First-principles data

[DFT-PBEsol] CaSi2 [I4/mmm]: mean atomic volume = 22.1 A^3/atom [experimental value: CaSi2 (P-3m1): volume 22.25 Å³/atom (diffraction)]
[DFT-PBE] hcp Hf [P63/mmc]: mean atomic volume = 22.8 A^3/atom [experimental value: volume 22.38 Å³/atom (diffraction)]
[DFT-r2SCAN] delafossite CuScO2 [R-3m]: mean atomic volume = 12.8 A^3/atom [experimental value: volume 12.75 Å³/atom (diffraction)]
[MACE-MPA-0 (machine-learned potential)] NaNGeO [R3m]: mean atomic volume = 20.6 A^3/atom
[DFT-PBEsol] Co2ZrSi2 [I4/mmm]: mean atomic volume = 13.2 A^3/atom
[PET-OMat-S (machine-learned potential)] O3-NaRhO2: mean atomic volume = 11.1 A^3/atom [experimental value: volume 10.75 Å³/atom (diffraction)]
[DFT-r2SCAN] δ′-NbN [P63/mmc], (0001) biaxial strain, ε = +1%: mean atomic volume = 10.8 A^3/atom [experimental value: unstrained NbN (P63/mmc): volume 10.55 Å³/atom (diffraction)]
[DFT-PBEsol] TiAgGa2 [P3m1]: mean atomic volume = 16.6 A^3/atom
[DFT-PBE] NbTaAl2 [I4/mmm]: mean atomic volume = 16.8 A^3/atom
[PET-OMat-S (machine-learned potential)] rock salt YAs [Fm-3m]: mean atomic volume = 24.8 A^3/atom [experimental value: volume 24.21 Å³/atom (diffraction)]
[DFT-r2SCAN] LaIrSi3 [I4mm], (001) biaxial strain, ε = +2%: mean atomic volume = 18.6 A^3/atom [experimental value: unstrained LaIrSi3 (I4mm): volume 18.04 Å³/atom (diffraction)]
[DFT-PBEsol] TaNb2N3 [P-6m2]: mean atomic volume = 10.6 A^3/atom
[PET-OMAD-S (machine-learned potential)] zinc blende MgSe: mean atomic volume = 26.2 A^3/atom
[r²SCAN+D3(BJ)] perovskite KMgF3 [Pm-3m]: mean atomic volume = 12.5 A^3/atom [experimental value: volume 12.70 Å³/atom (diffraction)]
[WC] PdAuSiSb [P3m1]: mean atomic volume = 19.6 A^3/atom
[DFT-r2SCAN] B2 CoAl, (001) biaxial strain, ε = -1.5%: mean atomic volume = 11.1 A^3/atom
[BLYP] AgAl [P3m1]: mean atomic volume = 18.5 A^3/atom [experimental value: AgAl (R-3m): volume 17.18 Å³/atom (diffraction)]
[DFT-r2SCAN] cubic Laves phase LaAl2: mean atomic volume = 22.4 A^3/atom
[EAM (force field)] 2H-Ag, hcp (A3) input geometry: mean atomic volume = 17.1 A^3/atom [experimental value: volume 17.81 Å³/atom (diffraction)]
[PET-OMat-S (machine-learned potential)] wurtzite BN, (10-10) biaxial strain, ε = -2%: mean atomic volume = 5.8 A^3/atom [experimental value: unstrained BN (F-43m): volume 5.91 Å³/atom (diffraction)]
[DFT-PBE] Ge2SiC [P-4m2], (001) biaxial strain, ε = -1.5%: mean atomic volume = 16.6 A^3/atom
[PET-OMAD-S (machine-learned potential)] Na4HCl3 [Pm-3m]: mean atomic volume = 20.9 A^3/atom
[DFT-PBEsol] Ge: mean atomic volume = 22.8 A^3/atom [experimental value: volume 22.63 Å³/atom (diffraction)]
[PET-OMAD-S (machine-learned potential)] L10 NbIr: mean atomic volume = 15.6 A^3/atom [experimental value: volume 15.65 Å³/atom (diffraction)]